PBE+D3(BJ) predicts that a tellurium atom occupying an arsenic lattice site (Te_As) in Al2AsSb [P3m1] (1 in 9) (remark: doubtful) has a net μ_spin per cell of 0.000 Bohr magnetons and a largest local magnetic moment (spin contribution) of 0.000 Bohr magnetons.
MACE-MPA-0 (machine-learned potential) predicts that an arsenic atom occupying a sulfur lattice site (As_S) (site 5 of 5) in Zn6S5Se [P3m1] (1 in 20) has an energy of substitution of 1.95 eV.
MACE-MPA-0 (machine-learned potential) gives TiTaAl6 [C2/m] a mean atomic volume of 15.4 Å³/atom.
DFT-r2SCAN predicts that the (110) surface of TiW6 [C2/m] (13.0 Å film) (remark: doubtful: it includes the strain energy of another functional's geometry) has a surface energy of 3.72 J/m2.
DFT-PBEsol predicts that the (100) face of HfNiSi2 [Pmn21] (5.7 Å film) has a density of states within about 0.2 eV of the Fermi energy of 0.602 states/eV per atom.
DFT-PBEsol gives CoNiGe2Si2 [R-3m] a formation energy from the elements of -0.36 eV per atom.
DFT-PBE gives the (100) face of Li3PS2Se2 [P-421m] (15.4 Å film) a surface energy of 0.21 J/m2.
DFT-r2SCAN predicts that the (010) face of InAlB2Sb4 [Cm] (6.1 Å film) (remark: doubtful: the gap is so narrow that the bands may be crossed or inverted) has a calculated minimum direct energy gap of 0.148 eV.
DFT (LDA) predicts that In4Al3GaS3Se5 [Pm] has an electron band mass of 0.43 m0.
rev-vdW-DF2 predicts that Ta [Im-3m] has a Poisson's ratio (Voigt–Reuss–Hill average) of 0.351, a longitudinal sound speed in the polycrystalline material of 4.127 km s⁻¹, a polycrystalline shear wave velocity of 1.980 km s⁻¹ and a ΘD (elastic) of 253.1 K. As measured, it has a Poisson's ratio of 0.342 (bcc), a longitudinal speed of sound of 4240 m/s (293 K), a transverse speed of sound of 2.031 km/s (298 K, quasi-isotropic) and a Debye temperature of 240 K (bcc).
PET-OMat-S (machine-learned potential) predicts that Sr4MoWCr2O12 [I4/mmm] (remark: not the ground state) has a mean atomic volume of 12.8 Å³/atom.
PET-OMat-S (machine-learned potential) predicts that Ta2WNbMo2C3N3 [Cm] has a formation energy from the elements of -0.47 eV per atom.
DFT (LDA) gives a hafnium atom occupying a tantalum lattice site (Hf_Ta) in TaSiAs [P4/nmm] (1 in 8) a density of states within about 0.4 eV of the Fermi energy of 0.251 states/eV per atom.
PBE+D3(BJ) predicts that a 2D slab of HfSn2S4Se2 [Cm] (2 layers) (remark: doubtful) has an electron affinity of 5.84 eV.
DFT-PBEsol gives Si substituting for Al (next to 1 Cu and 3 Ru) in RuCuAl4 [R-3m] (1 in 16) (remark: doubtful: the average over energy may be far from the value at the Fermi level itself, and can even change the other way) a density of states within about 0.4 eV of the Fermi energy of 0.376 states/eV per atom.
DFT-PBEsol gives matlockite-type PbFBr a length of lattice vector a of 4.145 angstrom and a c lattice constant of 7.540 angstrom. Measurements on it find a = 4.18, c = 7.59 Å.
DFT-PBEsol gives a neutral titanium-on-niobium antisite defect (Ti_Nb) in Hf2TiNbN4 [Pmmm] (32-atom cell) a density of states within about 0.4 eV of the Fermi energy of 0.394 states/eV per atom.
DFT (LDA) gives a manganese atom occupying a silicon lattice site (Mn_Si) (site 2 of 2) in Ge3Si [P3m1] (1 in 8) (remark: doubtful: the moment doesn't fit the electron count, so bands are partly filled on this k-mesh) a net μ_spin per cell of 3.319 Bohr magnetons and a largest local magnetic moment (spin contribution) of 3.460 Bohr magnetons.
PW91 predicts that the (010) face of SrPb [Cmcm] (18.6 Å film) (remark: doubtful: it includes the strain energy of another functional's geometry) has a surface energy of 0.31 J/m2.
SCAN predicts that the (100) surface of marcasite-type FeSe2 [Pnnm] (7.1 Å film) (remark: doubtful) has a work function φ of 4.89 eV.
MEAM (force field) predicts that FeCoNi2 [P4mm] (remark: without LO-TO splitting) has an ω_max(Γ) of 304 cm-1.
PET-OMat-S (machine-learned potential) predicts that AgAl [R-3m] has a formation energy from the elements of -0.06 eV per atom.
DFT (LDA) gives a neutral As-on-Sb antisite in InGaAsSb [R3m] (28-atom cell, from the pure elements) (remark: doubtful: it includes the strain energy of another functional's geometry) a defect formation enthalpy ΔHf of -0.18 eV.
DFT-PBEsol predicts that the (110) surface of L10 FePt [P4/mmm] (5.7 Å film) has a ⟨dNN⟩ of 2.629 angstrom, a film thickness t from the outermost nuclear positions of 3.753 angstrom and a shortest nearest-neighbor distance of 2.617 angstrom.